PBE+U predicts that CdMnO₅Si [C2/c] has a V/N of 11 Å^3/atom. DFT (r2SCAN) predicts that CdS₅Zn₄ [P3m1] (biaxial ε∥ = -1%, (0001) plane) has a V/N of 20 Å^3/atom. DFT (PBEsol) predicts that Cu₂Mg₃O₅ [R3̄m] has a V/N of 9 Å^3/atom. SevenNet-0 (machine-learned potential) gives AsGaInSb [R3m] a V/N of 30 Å^3/atom. PET-OMAD-S+D3(BJ) (machine-learned potential) gives InAlPAs [R3m] (+2% biaxial strain in the (0001) plane) a V/N of 24 Å^3/atom. DFT (PBEsol) gives CoCuSn₂ [P3̄m1] a V/N of 17 Å^3/atom. rev-vdW-DF2 predicts that I₃P [R3̄] (at 8 gigapascals) has a V/N of 28 Å^3/atom. In the lab, Cl4MnNa2 (Pbam) shows a volume of 22.66 Å³/atom (diffraction). DFT (PBE) gives Cl₄MnNa₂ [Pbam] (FM) a V/N of 23 Å^3/atom. MACE-MPA-0 (machine-learned potential) gives MnPdPtNi9 [P4mm] a V/N of 12 Å^3/atom. MACE-MPA-0+D3(BJ) (machine-learned potential) predicts that HO₂Sc [R3̄m] has a V/N of 10 Å^3/atom. rVV10 predicts that GaInNSb [P3m1] (at 1.5 gigapascals) has a V/N of 20 Å^3/atom. In experiments on GeHfO4 (I41/a), the volume is 10.34 Å³/atom (diffraction). DFT (PBEsol) gives GeHfO₄ [I4̄m2] a V/N of 12 Å^3/atom.